[DFT (r2SCAN)] HfBa7N6 in #60: calculated direct gap Eg,dir with spin-orbit coupling included = 1.58 eV
[DFT (r2SCAN)] MgTl2KF5 in #71: calculated direct gap Eg,dir with spin-orbit coupling included = 3.79 eV
[r²SCAN+rVV10] Sn(IO3)4 in P-1: calculated direct gap Eg,dir with spin-orbit coupling included = 3.47 eV; vs experimental value: band gap = 3.96 eV
[r²SCAN+rVV10] In2Cd3Te6 in #5: calculated direct gap Eg,dir with spin-orbit coupling included = 0.87 eV
[r²SCAN+rVV10] PaHgNaCl6 in #163: calculated direct gap Eg,dir with spin-orbit coupling included = 1.01 eV
[DFT (r2SCAN)] V2ThCdO8 in #119: calculated direct gap Eg,dir with spin-orbit coupling included = 3.49 eV
[r²SCAN+rVV10] Nb4Te17I4 in C2/c: calculated direct gap Eg,dir with spin-orbit coupling included = 1.00 eV
[DFT (r2SCAN)] Pt2SeS in #115: calculated direct gap Eg,dir with spin-orbit coupling included = 0.45 eV
[r²SCAN+rVV10] SrCaAuSb in F-43m: calculated direct gap Eg,dir with spin-orbit coupling included = 0.42 eV
[DFT (r2SCAN)] AcSc(PO4)2 in P-3m1: calculated direct gap Eg,dir with spin-orbit coupling included = 4.72 eV
[r²SCAN+rVV10] PtBa6S5 in #12: calculated direct gap Eg,dir with spin-orbit coupling included = 2.63 eV
[r²SCAN+rVV10] Ba2SiTe5 in #8: calculated direct gap Eg,dir with spin-orbit coupling included = 0.53 eV
[r²SCAN+rVV10] GeH2SI2 in #36: calculated direct gap Eg,dir with spin-orbit coupling included = 1.62 eV
[r²SCAN+rVV10] SnMgRb2Cl6 in #225: calculated direct gap Eg,dir with spin-orbit coupling included = 3.68 eV
[r²SCAN+rVV10] Sn3Ba2S8 in #12: calculated direct gap Eg,dir with spin-orbit coupling included = 1.48 eV
[r²SCAN+rVV10] C18H26N2Se2Sn in #5: calculated direct gap Eg,dir with spin-orbit coupling included = 3.08 eV
[r²SCAN+rVV10] RhTl2LiCl6 in #164: calculated direct gap Eg,dir with spin-orbit coupling included = 1.92 eV
[r²SCAN+rVV10] Sc2LaNa3Te6 in #12: calculated direct gap Eg,dir with spin-orbit coupling included = 1.59 eV
[DFT (r2SCAN)] ZnMgNI in #62: calculated direct gap Eg,dir with spin-orbit coupling included = 3.01 eV
[r²SCAN+rVV10] RbKNa2I4 in P2/m: calculated direct gap Eg,dir with spin-orbit coupling included = 4.05 eV
[DFT (r2SCAN)] Na3LiHf2O6 in C2/m: calculated direct gap Eg,dir with spin-orbit coupling included = 5.48 eV
[r²SCAN+rVV10] Sn2GeSe3 in #156: calculated direct gap Eg,dir with spin-orbit coupling included = 0.17 eV
[r²SCAN+rVV10] LiAsTe2 in #9: calculated direct gap Eg,dir with spin-orbit coupling included = 0.47 eV
[r²SCAN+rVV10] Zn2TlRbBr6 in #15: calculated direct gap Eg,dir with spin-orbit coupling included = 3.96 eV
[DFT (r2SCAN)] Li2YScPd2Sn2 in P-4m2: calculated direct gap Eg,dir with spin-orbit coupling included = 0.50 eV
[DFT (r2SCAN)] BaHfH6 in P2/c: calculated direct gap Eg,dir with spin-orbit coupling included = 3.17 eV
[DFT (r2SCAN)] Rb2PbF6 (rubidium hexafluoroplumbate) in #164: calculated direct gap Eg,dir with spin-orbit coupling included = 4.42 eV
[r²SCAN+rVV10] SnGa2Te4 in #66: calculated direct gap Eg,dir with spin-orbit coupling included = 0.85 eV
[r²SCAN+rVV10] BaAl2Te4 in I4/m: calculated direct gap Eg,dir with spin-orbit coupling included = 2.38 eV
[r²SCAN+rVV10] RbSbCl6 (rubidium hexachloroantimonate(V)) in #15: calculated direct gap Eg,dir with spin-orbit coupling included = 2.51 eV
[DFT (r2SCAN)] Pb2PdF6 in Cmce: calculated direct gap Eg,dir with spin-orbit coupling included = 1.68 eV
[r²SCAN+rVV10] Ag2Ba2SbP in #187: calculated direct gap Eg,dir with spin-orbit coupling included = 0.11 eV